Calculated properties

formula; space group; case; theory; remark; result; observed
phenacite-type Ge3N4; -; +1.5% uniaxial strain along [1-100]; DFT-PBEsol; -; "lattice constant c 3.077 Å; density 5.228 g/cm³; mean distance to the nearest neighbour 1.839 Å; shortest distance from Ge to its first shell of neighbours 1.837 Å; longest distance from Ge to its first shell of neighbours 1.858 Å; mean transverse strain -0.449 %"; "unstrained Ge3N4 (rhombohedral, R-3): density = 5.25 g/cm³ (pycnometry); unstrained Ge3N4 (β, P63/m): a = 8.028, c = 3.077 Å"
MgZn5Se6; P3m1; -0.8% biaxial strain in the (10-10) plane; DFT (LDA); -; volume 22 Å³ per atom; -
Bi2Sb; C2/m, no. 12; +1% uniaxial strain along [001]; MACE-MPA-0 (machine-learned potential); -; "energy relative to the unstrained cell 0.080 meV/atom; uniaxial stress, positive in tension 0.059 GPa"; -
Pb2BiTaO6; P4/mmm; -; DFT-PBEsol; -; volume 15 Å³ per atom; -
rutile SnO2; P42/mnm; +2.4% biaxial strain in the (110) plane; r²SCAN+D3(BJ); -; volume 12 Å³ per atom; unstrained SnO2 (P42/mnm): volume = 11.91 Å³/atom (diffraction)
ZrCo6Ge4Si2; P-6m2, no. 187; -; vdW-DF-cx; -; density of states within about 0.4 eV of the Fermi level 0.730 states/eV per atom; -
Hf2Nb5N7; C2/m, no. 12; -; PET-OMAD-S (machine-learned potential); -; formation energy -1.4 eV per atom; -
Fe2PtNi5; Pmm2, no. 25; -; vdW-DF-C09; doubtful: it includes the strain energy of another functional's geometry; formation energy -0.1 eV per atom; -
HfZrTiSe6; -; two-dimensional crystal, -1.2% biaxial strain in its plane; DFT-PBEsol; -; work function 5.3 eV; -
YRh3C; Pm-3m, no. 221; -; DFT-PBEsol; -; volume 14 Å³ per atom; -
Au3TaS2Te2; Cmm2, no. 35; -0.8% biaxial strain in the (010) plane; DFT-PBE; -; hole mass (harmonic mean over directions) 0.369 m_e; -
TaSiC2; P3m1, no. 156; P3m1 order with 25% unlike pairs; RPBE; doubtful: it includes the strain energy of another functional's geometry; formation energy 0.0 eV per atom; -